Computed values

compound & symmetry & theory & net spin moment [Bohr magnetons per atom] & experiment \\
\hline
LaYbSb & I4/mmm & r²SCAN+rVV10 & 0.00 & - \\
KCuTiSe3 & Cmcm & HSE & 0.00 & - \\
MoMnB2 & Pmc21 & r²SCAN & 0.66 & - \\
AgZn2InS4 & Pmn21 & HSE & 0.00 & - \\
KTlRuF6 & I-4m2 & r²SCAN & 0.00 & - \\
Cs2RuPbH6 & Fm-3m & r²SCAN & 0.00 & - \\
BiNiReO6 & P312 & r²SCAN+U & 0.00 & - \\
K3As7 & P-3 & GGA-PBE & 0.00 & - \\
K2TiO3 & Cmcm & HSE & 0.00 & - \\
Cr2MnN & C2221 & r²SCAN & 0.00 & - \\
Pd3H2 & P-3m1 & r²SCAN & 0.00 & - \\
W3Os4B3 & P63mc & r²SCAN & 0.00 & - \\
Ba2AuBi & Fm-3m & GGA-PBE & 0.00 & - \\
Fe2NBr3 & Immm & r²SCAN+U+rVV10 & 0.00 & - \\
GaTa4Te4S4 & F-43m & GGA-PBE & 0.05 & - \\
Rb2AuSb & Cmcm & HSEsol & 0.00 & - \\
Ta3B7 & C2/m & GGA-PBE & 0.00 & - \\
V3Ge2Si4 & I4/mmm & r²SCAN & 0.00 & - \\
RbOH·2H2O & Pmc21 & r²SCAN+rVV10 & 0.00 & - \\
YGaTe2 & P-3m1 & r²SCAN+D4 & 0.00 & - \\
Li2BaZnSbAs & C2/m & GGA-PBE & 0.00 & - \\
MgP2O6 & C2/c & PBE0 & 0.00 & - \\
Mg2Ni3Si & R-3m & r²SCAN & 0.00 & - \\
NaFeO2 & P213 & r²SCAN+U & 0.00 & NaFeO2 (R-3m): saturation moment per atom 1.25 μB (in a saturating field, pulsed-field magnetization to 25 T) \\
Na5AgPdF8 & Immm & r²SCAN & 0.00 & - \\
Na3W2Br9 & Cm & r²SCAN+rVV10 & 0.00 & - \\
Mn2VO4 & Cm & r²SCAN+U & 0.00 & - \\
Ti3Ta3Se8 & P-6 & r²SCAN+rVV10 & 0.00 & - \\
CoNi5Rh & Cm & r²SCAN & 0.94 & - \\
AlCrSbO6 & P312 & r²SCAN+U & 0.00 & - \\
NiMo2O6 & P42/mnm & r²SCAN+U & 0.00 & - \\
Ag2CrO2 & P-3m1 & r²SCAN & 0.56 & - \\